Computed values

## ordered Mg0.2Cd0.8O (I-4), uniaxial ε_[001] = -2.25%, ε⊥ = 0
DFT-r2SCAN results
remark: without LO-TO splitting
highest zone-center phonon: 540 cm⁻¹

## BaHBrCl (Pm), under 1 GPa
DFT-PBEsol results
remark: without LO-TO splitting
highest zone-center phonon: 4126 cm⁻¹

## Ga5InN6 (P3m1)
DFT-PBEsol results
remark: without LO-TO splitting
highest zone-center phonon: 721 cm⁻¹

## MoCs2OBr5 (I4mm)
DFT-PBEsol results
remark: without LO-TO splitting
highest zone-center phonon: 959 cm⁻¹

## Cd2MgS2Se (I-4m2), +0.8% isotropic strain within the (001) plane
DFT-PBEsol results
remark: without LO-TO splitting
highest zone-center phonon: 336 cm⁻¹

## In6Cd3Hf2La (C2/m), using the LaHf2Zn3In6 cell parameters
DFT-r2SCAN results
remark: without LO-TO splitting
highest zone-center phonon: 208 cm⁻¹

## Cd3MgBa2Ge4 (C222)
PET-MAD-S 1.6 (machine-learned potential) results
remark: without LO-TO splitting
highest zone-center phonon: 236 cm⁻¹

## TiIrGe (P-6m2), +0.75% uniaxial strain along [0001]
DFT-HSE06 results
remark: without LO-TO splitting
highest zone-center phonon: 268 cm⁻¹

## Ti2Se (P63/mmc)
DFT (LDA) results
remark: without LO-TO splitting
highest zone-center phonon: 342 cm⁻¹

## MoHfS3Te (P3m1), under 1 GPa
r²SCAN+D3(BJ) results
remark: without LO-TO splitting
highest zone-center phonon: 439 cm⁻¹

## Al2CuAg (I-4m2)
PET-OMat-S (machine-learned potential) results
remark: without LO-TO splitting
highest zone-center phonon: 300 cm⁻¹

## Co2CuAl (Fm-3m), on the lattice of Rh2CuAl
HSEsol results
remark: doubtful; without LO-TO splitting
highest zone-center phonon: 297 cm⁻¹

## SnPbTe2 (R3m), +1.2% [1-100] uniaxial strain
DFT-HSE06 results
remark: without LO-TO splitting
highest zone-center phonon: 138 cm⁻¹
experiment: unstrained Pb0.5Sn0.5Te (alloy, cubic rocksalt, Fm-3m): highest zone-centre phonon 41.13 cm⁻¹ (300 K, inelastic neutron scattering)

## HgCd2Mg2SeTe4 (Cm), -1% isotropic strain within the (010) plane
DFT-PBEsol results
remark: without LO-TO splitting
highest zone-center phonon: 283 cm⁻¹

## CuCo2Ti3 (P4/mmm), +3% biaxial strain in (001), no Poisson relaxation
EAM (force field) results
remark: without LO-TO splitting
highest zone-center phonon: 240 cm⁻¹

## NaScO2 (I-42d)
DFT-PBEsol results
remark: without LO-TO splitting
highest zone-center phonon: 677 cm⁻¹